formula	space group	system	functional	result	experimental value
KHgBi	P4/nmm	-	r2SCAN+rVV10	density 7.43 g/cm3; cohesive energy 1.72 eV/atom; density of states at the Fermi level 0.279 per eV per atom	-
HfTaCo2	Fm-3m	no spin	r²SCAN	enthalpy of formation -0.05 eV/atom	-
Cs4Ag4Te3Cl2	P3m1	-	r²SCAN	net magnetization 0.00 μ_B/atom	-
rhombohedral MgNiO3	R-3, no. 148	no spin	r²SCAN	enthalpy of formation -1.74 eV/atom	-
cubic caesium hexafluorosilicate	Fm-3m, no. 225	-	r²SCAN	density 3.86 g/cm3; ΔE vs. competing phases -87 meV/atom; cohesive energy 4.69 eV/atom	-
monoclinic NaCr2F6	P21, no. 4	-	r2SCAN+U	max. AM spin splitting 0.00 eV; average AM spin splitting 0.001 eV; stabilization energy of the best altermagnetic state over the best non-altermagnetic state 1.4 meV per magnetic atom	-
monoclinic BYF	C2/m, no. 12	-	r2SCAN+rVV10	density 5.11 g/cm3; ΔE vs. competing phases -2 meV/atom; cohesive energy 6.12 eV/atom	density = 4.97 g/cm³ (monoclinic, single crystal)
monoclinic La2Bi4O6Te3	C2/m, no. 12	-	r2SCAN+rVV10	net magnetization 0.00 μ_B/atom	-
Ca4MgO5	C2/m	-	r²SCAN	theoretical minimum direct energy gap 4.90 eV	-
monoclinic Sr2NiFe2N3	C2/c, no. 15	-	GGA-PBE	net magnetization 0.00 μ_B/atom	-
rhombohedral CrNbF6	R-3, no. 148	-	HSE	theoretical minimum direct energy gap 1.55 eV	-
Cs3Rb(O2)2	C2	-	HSE	theoretical E_g 3.33 eV	-
rhombohedral KIO3	R3m	-	GGA-PBE	volume 19.1 Å³ per atom	KIO3 (P1): volume = 17.76 Å³/atom (diffraction)
tetragonal CuAuIn2Te4	P-42m, no. 111	-	r2SCAN+rVV10	G 13 GPa; Young's modulus of elasticity 33 GPa	-
marshite (cuprous iodide)	-	-	vdW-DF-cx	enthalpy of formation -0.09 eV/atom	formation enthalpy = -16 kcal/mol
tetragonal TiFeCo4Ge2	P4/mmm, no. 123	-	r²SCAN	volume 11.9 Å³ per atom	-
orthorhombic Nb2NiOs5	Pmmn, no. 59	-	r²SCAN	enthalpy of formation -0.07 eV/atom	-
MnBr2	I-42d	-	r2SCAN+rVV10	maximum on-site magnetic moment 4.31 Bohr magnetons; μ_0M 0.00 T; min(E_non-FM) − E_FM -72 meV per magnetic atom	MnBr2 (CdI2 type, P-3m1): ordered moment = 5 μB (for Mn)
tetragonal Rb2LaNb2O7Cl	P4/mmm, no. 123	-	r²SCAN	B_0 61 GPa	-
orthorhombic SrMgSnTe4	I222, no. 23	-	r2SCAN+rVV10	enthalpy of formation -0.92 eV/atom	-
orthorhombic FePdCu	Imm2, no. 44	transition: Curie	PBE force theorem, mean field	mean-field Curie temperature from the magnetic force theorem 1162 K	-
Mn2CrTaO6	R3	-	r²SCAN	volume 10.8 Å³ per atom	-
hexagonal Sc6OsPd2	P-62m, no. 189	-	GGA-PBE	enthalpy of formation -0.54 eV/atom	-
CePtIn2	Cmcm	-	GGA-PBE	density 10.05 g/cm3; ΔE vs. competing phases 51 meV/atom; cohesive energy 4.30 eV/atom; density of states at the Fermi level 2.17 per eV per atom	-